Calculated properties

* orthorhombic CaSiN₂ (space group Cmce, orthorhombic): DFT-HSE06 average volume per atom 12.6 Å³/atom; vs experimental value: CaSiN2 (Pbca): volume 12.11 Å³/atom (150 K, diffraction)
* rhombohedral Mg₃Zn₂S₃Se₂ (space group R3m, rhombohedral), at 1 GPa: AM05 average volume per atom 22.4 Å³/atom
* tetragonal LaV₂Si₂C (space group P4/mmm, tetragonal): r2SCAN+SOC average volume per atom 15.4 Å³/atom
* trigonal CdMg₇S₅Se₃ (space group P3m1, trigonal): DFT-r2SCAN average volume per atom 24.3 Å³/atom
* tetragonal Ga₆P₂As₃Sb (space group P-4m2, tetragonal): DFT (LDA) average volume per atom 22.2 Å³/atom
* tetragonal Ta₂W (space group I4/mmm, tetragonal): MACE-MPA-0 (machine-learned potential) average volume per atom 17.4 Å³/atom
* trigonal SrHfAs₂O₈ (space group P-3m1, trigonal): r2SCAN+D3(BJ) average volume per atom 14.9 Å³/atom
* cubic SnCoGe (space group F-43m, cubic): MS0 average volume per atom 16.8 Å³/atom